compound & symmetry & method & heat of formation [eV/atom] & measured \\
\hline
Na$_{3}$AsS$_{3}$ & P2$_{1}$3, #198 & r2SCAN & -1.02 & - \\
Sc2H2S & P-3m1 & r2SCAN & -1.33 & - \\
cubic perovskite NaSbO$_{3}$ & - & HSE06 & -1.50 & - \\
Pt$_{2}$BaSb$_{2}$ & C2/m, #12 & r2SCAN & -0.90 & - \\
SrRbAs & P$\bar{6}$m2, #187 & r²SCAN+rVV10 & -0.70 & - \\
Ti$_{3}$K$_{5}$O$_{6}$F$_{5}$ & P2$_{1}$, #4 & r²SCAN+rVV10 & -3.14 & - \\
CaAg2 & Imma & r2SCAN & -0.28 & formation enthalpy = -72.31 kJ/mol, or -0.2498 eV/atom (KHg2 type, solution calorimetry) \\
SnO & Pnma, #62 & optB86b-vdW & -1.33 & SnO (tetragonal, P4/nmm): formation enthalpy = -286 kJ/mol \\